- TiTaO4 (titanium tantalum oxide) (Cmmm): DFT (r2SCAN) net magnetic moment 0.13 μB per atom
- MnTi2SnO6 (manganese titanium tin oxide) (R3), +1.5% biaxial (0001) strain at constant perpendicular cell length: SevenNet-0 (machine-learned potential) energy relative to the unstrained cell 5.679 meV/atom, mean in-plane stress, positive in tension 4.835 GPa
- Sr2AlTaO6 (P4/mmm), +2% biaxial strain in the (001) plane: DFT (PBEsol) (remark: doubtful) mean electron effective mass 0.42 electron masses
- Si3C2Ge (P3m1), at 1 GPa: rev-vdW-DF2 change in volume -1.432 %
- Sb2Se3 (antimony selenide) (C2/m): PBE0 (remark: doubtful: the step to a band edge, which was taken from another method's bands, may not hold here) computed band gap 1.12 eV [experiment: Sb2Se3 (phase not stated): band gap = 1.2 eV (direct, approximate)]
- ordered CdSe0.5Te0.5 (P-6m2), pressure: 1.5 GPa: DFT (PBE) density of states within about 0.2 eV of the Fermi level 0.149 states/eV per atom, mean Fermi velocity 3.843 10⁵ m/s
- TbCrC4 (Pbam): DFT (PBE) volume 9.5 Å³ per atom
- MgZnO2 (P3m1), -1.5% biaxial strain in the (0001) plane: hybrid DFT (HSE06) computed smallest direct gap 3.424 eV [experiment: MgZnO2 (alloy, P63mc): band gap = 4.5 eV (film)]
- Th-Au compound ThAu (Cmcm): DFT (PBEsol) formation energy -0.62 eV per atom
- InAlO3 (indium aluminum oxide) (Imma), +1% biaxial strain parallel to (010): DFT (PBE) longest distance from O to its first shell of neighbours 2.080 Å, strain normal to the (010) plane -0.763 %
- TiWTe8 (titanium tungsten telluride) (P422), +2.4% biaxial strain parallel to (001): MACE-MPA-0 (machine-learned potential) volume 30.2 Å³ per atom
- BAs (boron arsenide) (P-6m2): DFT (LDA) volume 17.6 Å³ per atom [experiment: BAs (F-43m): volume = 13.63 Å³/atom (diffraction)]
- Li2O6PTa (R3): DFT (PBEsol) bulk modulus 186 GPa
- ordered Cs0.5Rb0.5Cl (P-3m1), +1% biaxial strain parallel to (0001): DFT (LDA) energy relative to the unstrained cell 0.584 meV/atom, mean in-plane stress, positive in tension 0.266 GPa
- ZrCr2N3 (zirconium chromium nitride) (P-3m1): PET-OMat-S (machine-learned potential) bulk modulus 182 GPa
- Ga2GeTe4 (I-4m2): RPBE (remark: doubtful: it includes the strain energy of another functional's geometry) formation energy -0.02 eV per atom
- ScInV2O8 (scandium indium vanadium oxide) (P-3m1): PBE+U volume 14.3 Å³ per atom
- CuBiO2 (copper bismuth oxide) (P3m1): DFT (PBE) volume 16.7 Å³ per atom
- KO2Sb (R-3m): DFT (PBEsol) formation energy -1.23 eV per atom
- WTaS4 (tungsten tantalum sulfide) (P-6m2): DFT (LDA) (remark: doubtful: it includes the strain energy of another functional's geometry) formation energy -1.11 eV per atom
- corundum-type rhodium(III) oxide, +3% biaxial (0001) strain at constant perpendicular cell length: DFT (PBE) mean distance to the nearest neighbour 2.103 Å, shortest distance from O to its first shell of neighbours 2.103 Å, longest distance from O to its first shell of neighbours 2.112 Å
- PdPt3Si4 (Amm2): DFT (PBEsol) lattice constant a 3.407 Å, lattice constant b 6.759 Å, lattice constant c 9.902 Å, density 11.71 g/cm³, mean distance to the nearest neighbour 2.432 Å, shortest distance from Pd to its first shell of neighbours 2.439 Å
- Ag-Cu-Pb compound AgCu2Pb (F-43m): PET-MAD-S 1.6 (machine-learned potential) elastic constant C11 81.20 GPa, elastic constant C12 95.49 GPa, elastic constant C44 -12.98 GPa
- NaFeF3 (Cmcm): DFT (r2SCAN) largest spin moment on one atom 3.690 μB [experiment: NaFeF3 (Pnma): ordered moment = 4.25 μB (for Fe, at 2 K, by neutron diffraction, on a powder)]